Compound  Symmetry  System  measured  Method  Remark  Result
AlLa6Te2  P-62m, no. 189  -  -  r2SCAN  -  cell length a 8.745 angstrom; c-axis length 4.423 angstrom; ρ 6.324 g/cm^3; avg. NN distance rNN 3.263 angstrom; closest atom–atom distance 3.098 angstrom
Mn  P63/mmc, no. 194  -  Mn (α, body-centered cubic, I-43m): density = 7.44 g/cm³  PBEsol  -  cell length a 2.453 angstrom; c-axis length 7.920 angstrom; ρ 8.842 g/cm^3; avg. NN distance rNN 2.434 angstrom; closest atom–atom distance 2.434 angstrom
Y2Sc2GaN5  R3m  -  -  r2SCAN  -  cell length a 3.278 angstrom; c-axis length 39.51 angstrom
VTaO5  Pnma, no. 62  Nb-on-Ta substitution, substituted fraction x = 1/4  -  r2SCAN  -  cell length a 11.91 angstrom; cell length b 5.560 angstrom; c-axis length 6.985 angstrom; average distance from the dopant site to its 6 nearest neighbors 1.977 angstrom; relative change in volume per atom -0.004 %
MnIr3Al2  P4/mmm  Ga substituting for Al, 1 in 8  -  PBEsol  -  cell length a 2.959 angstrom; c-axis length 9.207 angstrom; average distance from the dopant site to its 8 nearest neighbors 2.579 angstrom; relative change in volume per atom 0.235 %
Sc2La2Ge2N  I4/mmm, no. 139  -  -  r2SCAN  -  cell length a 4.407 angstrom; c-axis length 15.99 angstrom; ρ 5.637 g/cm^3; avg. NN distance rNN 2.557 angstrom; mean interatomic distance between nitrogen and its 4 nearest neighbouring atoms 2.203 angstrom
Au2Nb  I4/mmm, no. 139  Zr-on-Nb substitution, substituted fraction x = 1/9  -  r2SCAN  -  cell length a 2.951 angstrom; c-axis length 12.15 angstrom; average distance from the dopant site to its 12 nearest neighbors 2.931 angstrom; relative change in volume per atom 0.945 %
Mn2TiGe  Fm-3m, no. 225  -  -  r2SCAN  doubtful  cell length a 6.070 angstrom
CaTl2HgF6  P1  -  -  HSE06  -  cell length a 6.358 angstrom; cell length b 6.331 angstrom; c-axis length 6.344 angstrom
CoC4N2H8O4  C2/m, no. 12  -  a = 7.648, b = 8.299, c = 5.494 Å (120 K, X-ray diffraction, on the paper's own axes)  HSE06+D3  -  cell length a 7.619 angstrom; cell length b 8.231 angstrom; c-axis length 5.515 angstrom; ρ 2.098 g/cm^3; avg. NN distance rNN 1.173 angstrom; β (conventional cell) 108.6 degrees
Ge3Sb2Se2Te4  Cm  -  -  r²SCAN+rVV10  -  cell length a 7.115 angstrom; cell length b 4.108 angstrom; c-axis length 21.11 angstrom
Na2FrAsS4  I-42m, no. 121  P-on-S substitution, substituted fraction x = 1/16  -  HSE06  -  cell length a 7.246 angstrom; c-axis length 9.047 angstrom; d_avg (doped site to nearest atom) 2.256 angstrom; relative change in volume per atom 0.710 %
Y6Rh5Pd  Cmmm  -  -  r2SCAN  -  cell length a 4.837 angstrom; cell length b 14.51 angstrom; c-axis length 6.897 angstrom; ρ 7.922 g/cm^3; avg. NN distance rNN 2.956 angstrom; closest atom–atom distance 2.949 angstrom
chalcopyrite MgSiAs2  -  Sb-on-Si substitution, substituted fraction x = 1/16  -  r2SCAN  -  cell length a 5.929 angstrom; c-axis length 10.80 angstrom; average distance from the dopant site to its 4 nearest neighbors 2.673 angstrom; relative change in volume per atom 1.442 %
Si7C5Ge2  I-4m2, no. 119  Bi-on-Si substitution (site 4 of 4), x_Bi = 7.14%  -  r2SCAN  -  cell length a 3.326 angstrom; c-axis length 33.97 angstrom; average distance from the dopant site to its 4 nearest neighbors 2.324 angstrom; relative change in volume per atom 5.611 %
Y3PAs2  C2/m  -  -  r2SCAN  -  cell length a 7.073 angstrom; cell length b 4.085 angstrom; c-axis length 10.01 angstrom; ρ 5.140 g/cm^3; avg. NN distance rNN 2.880 angstrom; mean interatomic distance between arsenic and its 6 nearest neighbouring atoms 2.903 angstrom